Simulation summary

PBEsol gives Ga$_3$AlPSb$_3$ (Amm2) a calculated band-gap energy of 0.00 eV.

LDA predicts that tungsten nitride (W$_2$N) (P6$_3$/mmc) ((10$\bar{1}$0) plane strained biaxially by +4.5%, remaining dimensions unchanged) has a calculated band-gap energy of 0.00 eV.

r2SCAN gives Al$_2$Pd$_3$Zn intermetallic (P4/mmm) a calculated band-gap energy of 0.00 eV.

LDA gives potassium actinium lanthanum selenide (K$_2$AcLaSe$_4$) (P2/m) (constrained to the K$_2$AcLaS$_4$ lattice) a calculated band-gap energy of 2.00 eV.

rSCAN predicts that Na2CdSTe (Cm) has a calculated band-gap energy of 1.86 eV.

WC+SOC gives calcium copper sulfide (CaCu$_2$S$_2$) (P$\bar{3}$m1) a calculated band-gap energy of 0.96 eV.

HSE06 gives cubic perovskite SrSiO$_3$ (under uniaxial strain of +1.5% in the [110] direction) a calculated band-gap energy of 4.47 eV.

vdW-DF3-opt1 predicts that SiC (P42/mnm) (-2% uniaxial strain along [100]) has a calculated band-gap energy of 2.04 eV. In the lab, unstrained SiC (8-layer polytype, P63mc) shows a band gap of 2.8 eV (optical).